Calculated properties

PBEsol predicts that InAl2P2Sb [Cm] (+1.2% uniaxial strain along [100]) has a lowest optical phonon at the zone centre (negative if imaginary) of 65.08 cm⁻¹, a mean lattice thermal conductivity at 300 K of 18.39 W/(m K) and a mean lattice thermal conductivity at 300 K with a single isotope of each element of 18.50 W/(m K).

rVV10 predicts that monoclinic HfSSe5Zr2 [Cm] has an energy of formation of -1.37 eV/atom.

r2SCAN gives rhombohedral Al3As2B2P3 [R3m] ((0001) plane strained biaxially by -0.75%) an energy relative to the unstrained cell of 1.313 meV/atom and a mean in-plane stress, positive in tension of -1.597 GPa.

GFN1-xTB (tight binding) gives rhombohedral As4In5P [R3m] a volume of 27.8 Å³/atom.

r2SCAN gives trigonal AgF6RbTi [P312] (constrained to the KAgTiF6 lattice) a lowest optical phonon at the zone centre (negative if imaginary) of -55.07 cm⁻¹, a mean electronic relative permittivity of 2.294, a long-wavelength refractive index (mean over directions) of 1.515 and a birefringence (extraordinary less ordinary index) of -0.100.

LDA predicts that Ta2MoAlN2 [P4/nmm] has an energy of formation of -0.91 eV/atom.

r2SCAN gives CdInGaSe2Te2 [C2] a mean distance from Ga to its 4 nearest neighbours of 2.528 Å and a mean distance from In to its 4 nearest neighbours of 2.712 Å.

r2SCAN+D3(BJ) gives CoZnI3Br [P1] a net moment of 0.50 μB/atom.

r2SCAN+SOC predicts that trigonal Al2LaMgPt2 [P-3m1] has a density of states within about 0.2 eV of the Fermi level of 0.539 states/eV per atom.

LDA gives rhombohedral Sc2SeTe [R3m] a density of states within about 0.2 eV of the Fermi level of 0.666 states/eV per atom and a mean Fermi velocity of 2.953 10⁵ m/s.

PET-OMat-S (machine-learned potential) predicts that tetragonal AlZr2 [I4/mcm] (constrained to the Zr2Si lattice) (remark: without LO-TO splitting) has a top optical phonon of 388 cm-1.

HSE06 gives cubic Fe5Hf [F-43m] (+2.4% [110] uniaxial strain) a density of states within about 0.2 eV of the Fermi level of 0.207 states/eV per atom, a spin polarisation near the Fermi level of 24.77 %, a largest spin moment on one atom of 3.194 μB, an energy relative to the unstrained cell of 5.412 meV/atom and a uniaxial stress, positive in tension of 5.080 GPa.

r2SCAN+D3(BJ)-ATM predicts that hexagonal AlC2InV4 [P-6m2] has a volume of 12.4 Å³/atom.

r2SCAN gives tetragonal CuNi2Pt [P4/mmm] a density of 12.93 g/cm³, a mean distance to the nearest neighbour of 2.567 Å, a mean distance from Ni to its 12 nearest neighbours of 2.575 Å and a mean distance from Cu to its 12 nearest neighbours of 2.575 Å.

PBEsol gives rhombohedral AlAs3N4 [R3m] a computed band gap of 0.24 eV.

HSE06 predicts that tetragonal Hf2IrTa [P4/mmm] has a density of states within about 0.2 eV of the Fermi level of 0.600 states/eV per atom and a mean Fermi velocity of 5.265 10⁵ m/s.

PBEsol gives monoclinic MgZr2 [C2/m] a lattice constant a of 5.508 Å, a lattice constant b of 3.196 Å, a lattice constant c of 7.943 Å, a density of 5.050 g/cm³, a mean distance to the nearest neighbour of 3.097 Å and a mean distance from Zr to its 12 nearest neighbours of 3.163 Å.

r2SCAN predicts that hexagonal AsC2SiTa4 [P-6m2] has a density of 12.64 g/cm³, a mean distance to the nearest neighbour of 2.323 Å, a lattice constant a of 3.289 Å, a lattice constant c of 11.93 Å and a mean distance from the Ta site to its 3 nearest neighbours of 2.218 Å.

PBEsol predicts that cubic AlPd2Sn3 [Pn-3m] has a volume of 20.9 Å³/atom.

PET-MAD-S 1.6 (machine-learned potential) predicts that tetragonal BaCaF4 [I4_1/amd] (constrained to the SrCaF4 lattice) has a lowest optical phonon at the zone centre (negative if imaginary) of 116.2 cm⁻¹.

MACE-MPA-0 (machine-learned potential) gives tetragonal PdV [P4/mmm] a shear modulus (Hill average) of 77.76 GPa, a Young's modulus (Hill average) of 203.8 GPa, an elastic constant C11 of 320.5 GPa, an elastic constant C12 of 82.84 GPa, an elastic constant C13 of 128.5 GPa and an elastic constant C33 of 290.6 GPa.

PBEsol gives rhombohedral Al2AsBi3In2 [R3m] a bulk modulus of 43 GPa.

N12-SX gives monoclinic zinc metavanadate [C2] (strained +1.8% in shear between [010] and [001]) a computed smallest direct gap of 4.146 eV. As measured, unstrained ZnV2O6 (C2/m) has a smallest direct gap of 2.6 eV (powder, diffuse reflectance).

r2SCAN predicts that monoclinic Al2Cd2Ga [P2/m] has a volume of 19.7 Å³/atom.